* HfTi<sub>4</sub>N<sub>4</sub> (I4/m): PBEsol DOS within ~0.4 eV of E<sub>F</sub> 0.447 states/eV per atom
* Sc<sub>2</sub>MnAgC (P4/mmm): PBEsol+DMFT (remark: not the ground state) maximum dynamically screened moment of a d shell in the paramagnetic state 2.668 Bohr magnetons, instantaneous d-shell moment (maximum over sites) 3.052 Bohr magnetons
* Hf4CN2 (P1): PBEsol atomic volume 13.3 Å^3/atom
* La<sub>4</sub>Bi<sub>2</sub>AsN<sub>2</sub> (C2/m), Bi-site In (In<sub>Bi</sub>), 1 in 6: PBEsol ΔE<sub>sub</sub> 0.61 eV
* PdCu<sub>3</sub> (P6<sub>3</sub>/mmc), neutral Cu vacancy (V<sub>Cu</sub>), 24-atom cell: r2SCAN mean radial shift ⟨Δr⟩ of the defect's first neighbours (negative if inward) -0.015 Å, maximum host-atom displacement Δr<sub>max</sub> 0.073 Å
* ScTiP (P4/nmm), (101) slab, 13.1 Å film: rev-vdW-DF2 computed energy band gap 0.00 eV
* La<sub>6</sub>IrCoPt<sub>2</sub> (R3), La-site Ca (Ca<sub>La</sub>) (site 2 of 2), 1 in 24: PBEsol DOS within ~0.4 eV of E<sub>F</sub> 0.757 states/eV per atom
* La<sub>4</sub>Zn<sub>2</sub>In (R-3m), (0001) slab, 8.4 Å film: r2SCAN average nearest-neighbour interatomic distance 3.231 Å, slab thickness between the outermost nuclei 6.479 Å, smallest interatomic separation 3.228 Å
* InAl<sub>4</sub>As<sub>2</sub>Sb<sub>3</sub> (R3m): SevenNet-0 (machine-learned potential) stiffness matrix element C44 16.07 GPa, ν<sub>H</sub> 0.338, estimated Vickers hardness (empirical correlation) 2.733 GPa
* KRbAl<sub>2</sub>As<sub>2</sub>O (P-1): HSE06 density ρ 3.453 g/cm3, average nearest-neighbour interatomic distance 2.366 Å, cell length a 6.155 Å, b-axis length 7.579 Å, unit-cell edge length c 8.039 Å, average bond length from Rb to its 12 closest atoms 3.518 Å
* PdCs2I2Br4 (I4/mmm): r2SCAN cell length a 8.573 Å, unit-cell edge length c 9.029 Å [observed: a = 8.49, c = 9.085 Å (diffraction)]
* Zr2TiRh3 (Immm): SG4 (remark: doubtful: it includes the strain energy of another functional's geometry) enthalpy of formation -0.79 eV atom⁻¹
* In<sub>3</sub>NAsSb (Imm2), In-site Cd (Cd<sub>In</sub>) (site 1 of 3), 1 in 15: r2SCAN+SOC DOS within ~0.4 eV of E<sub>F</sub> 0.136 states/eV per atom
* GaAl<sub>2</sub>B<sub>2</sub>N<sub>5</sub> (Imm2), (010) slab, 7.1 Å film: r2SCAN surface energy σ 3.01 J/m2
* MgZnO<sub>2</sub> (Pmma), (100) slab, 6.4 Å film: LDA electron affinity 3.29 eV
* Mg<sub>3</sub>La<sub>3</sub>Pt<sub>2</sub>Pd (P-62m), (10-10) slab, 13.2 Å film: r2SCAN+SOC DOS within ~0.2 eV of E<sub>F</sub> 0.762 states/eV per atom